According to r2SCAN, rhombohedral GaNZr2 in R-3m has a volumetric mass density of 6.881 g/cm³, a mean distance to the closest neighbouring atom of 2.431 Å, an a of 3.262 Å, a c of 20.92 Å and a mean bond length between the Ga site and its 12 nearest neighbours of 3.084 Å. At the SevenNet-0 (machine-learned potential) level, trigonal BMg2 in P-3m1 shows a lowest zone-center optical phonon frequency (negative if imaginary) of 48.75 cm-1. At the PBEsol level, tetragonal Fe6PbSi in P4/mmm shows a magnetization M of 1.44 μB per atom. At the PBEsol level, trigonal HfN3Y2 in P-3m1 shows a bulk resistivity at room temperature of 14.0 micro-ohm cm. At the PBEsol level, monoclinic strontium carbide in C2/m shows a theoretical direct gap Eg,dir of 2.500 eV. According to rMS-RPBEl, MnCoTe in F-43m (+3% uniaxial strain along [111], other dimensions held) has a theoretical band-gap energy of 0.00 eV. At the r2SCAN level, orthorhombic platinum digermanide in Pnnm shows a V/N of 17.7 A^3/atom. As measured, it has a volume of 17.39 Å³/atom (diffraction). At the HSEsol level, monoclinic La6SSb2Se3 in C2 shows a N(E) within ~0.4 eV of EF of 0.397 states/eV per atom. According to vdW-DF-cx, orthorhombic AuLuPtRh in Pmmm has a theoretical band-gap energy of 0.00 eV. At the r2SCAN level, tolovkite (IrSSb) in P213 shows a ν_VRH of 0.237, a longitudinal sound speed in the polycrystalline material of 5.245 km s⁻¹, a S-wave velocity of the polycrystalline material of 3.080 km s⁻¹ and a Debye temperature (elastic) of 383.1 K. At the HSE06 level, orthorhombic Be4SeTe3 in Amm2 shows a theoretical band-gap energy of 2.58 eV. At the r2SCAN level, orthorhombic HfS4Ti in Pmn21 shows a direction-averaged hole mass mh (harmonic mean) of 1.012 m_e. At the rSCAN level, orthorhombic Br2Li5N in Immm (+3.38% shear strain between [010] and [100]) shows a theoretical direct gap Eg,dir of 2.812 eV. According to PBEsol+SOC, Mn2As2O7 in C2/m (remark: not the ground state) has a magnetization M of 0.91 μB per atom. According to HSE06, cubic PdSbZr6 in Pm-3 (on the lattice of Ti6PdSb) (remark: doubtful) has a N(E) within ~0.2 eV of EF of 0.440 states/eV per atom. According to PBEsol, hexagonal AlKSi in P63/mmc has a direction-averaged hole mass mh (harmonic mean) of 0.237 m_e, a G_Hill of 24.20 GPa, a VRH-averaged elastic modulus E of 58.82 GPa, an elastic tensor component C11 of 113.3 GPa and an elastic tensor component C12 of 35.13 GPa. At the PBEsol level, tetragonal Ge2NbO8Sc in I-4 shows a mean long-wavelength refractive index of 2.353 and a refractive index difference ne − no of -0.110. According to PBEsol, tetragonal BaCa2CuLa in P4/mmm has an elastic tensor component C33 of 51.81 GPa, an elastic tensor component C44 of 13.99 GPa, a direction-averaged Drude plasma frequency of 2.374 eV, an in-plane Drude plasma frequency of 2.181 eV, an unscreened plasma frequency along c of 2.719 eV and a mean ρ0 × λ over crystal directions of 23.63 10⁻¹⁶ Ω m². At the r2SCAN+D3(BJ) level, SOCl2 in P21/m (at 1 GPa) shows an a of 4.147 Å, a unit-cell edge length b of 10.04 Å, a c of 4.274 Å, a volumetric mass density of 2.229 g/cm³, a mean distance to the closest neighbouring atom of 1.773 Å and a shortest Cl nearest-neighbour distance of 2.107 Å. According to r2SCAN, monoclinic CaGaH5 in P21 (remark: without LO-TO splitting) has a highest optical phonon frequency at Γ of 1971 cm-1. At the PBEsol+D3(BJ) level, orthorhombic AlBa2InO5 in Fmm2 (remark: doubtful: it includes the strain energy of another functional's geometry) shows a ΔH_mix relative to Ba2In2O5 (I-42m) and Ba2Al2O5 (I-42m) of -11.81 meV/atom. At the PBEsol level, monoclinic Pb3S2Se2Sn in Cm shows a G_Hill of 30.82 GPa, a VRH-averaged elastic modulus E of 77.96 GPa, a max. Γ phonon freq. (computed cell) of 201.7 cm-1, a ΔH_mix relative to Pb2SSe (C2/m) and Sn2SSe (C2/m) of 3.061 meV/atom, a ν_VRH of 0.265 and a longitudinal sound speed in the polycrystalline material of 3.575 km s⁻¹. According to rVV10, monoclinic red lead in P21/c has a V/N of 19.0 A^3/atom. In experiments on Pb3O4 (Pbam), the volume is 18.17 Å³/atom (140 K, diffraction). At the PBEsol level, tetragonal Ag2S2Sr in I4/mmm shows a G_Hill of 18.60 GPa, a VRH-averaged elastic modulus E of 51.21 GPa, an elastic tensor component C11 of 115.7 GPa, an elastic tensor component C12 of 50.11 GPa and an elastic tensor component C13 of 44.15 GPa. At the r2SCAN+D4 level, monoclinic AsMg2P3Si2 in C2 shows a theoretical direct gap Eg,dir of 1.542 eV. At the r2SCAN level, tetragonal Au2CuSiTe4 in I-4 (remark: without LO-TO splitting) shows a highest optical phonon frequency at Γ of 322 cm-1. According to optB86b-vdW, tetragonal AuY2Zn in P4/mmm has a V/N of 22.4 A^3/atom. At the HISS+SOC level, monoclinic O6SrW2 in C2/m (-1% biaxial strain in the (001) plane) shows a V/N of 13.7 A^3/atom. At the SevenNet-l3i5+D3(BJ) (machine-learned potential) level, monoclinic F2N2Zn in C2/m (at 0.5 GPa) shows a lowest zone-center optical phonon frequency (negative if imaginary) of 28.39 cm-1. At the PET-MAD-S 1.6 (machine-learned potential) level, monoclinic Mg2PbSnTe4 in P2/m shows a V/N of 30.1 A^3/atom. At the PET-MAD-S 1.6+D3(BJ) (machine-learned potential) level, trigonal Cd2HgMgSe4 in P3m1 (remark: without LO-TO splitting) shows a highest optical phonon frequency at Γ of 301 cm-1. At the r2SCAN level, orthorhombic AlLaZn in Imm2 (+2% biaxial strain in the (001) plane, other dimensions held) shows a mean distance to the closest neighbouring atom of 2.831 Å, a shortest Zn nearest-neighbour distance of 2.643 Å and a distance from Zn to its farthest first-shell neighbor of 3.017 Å.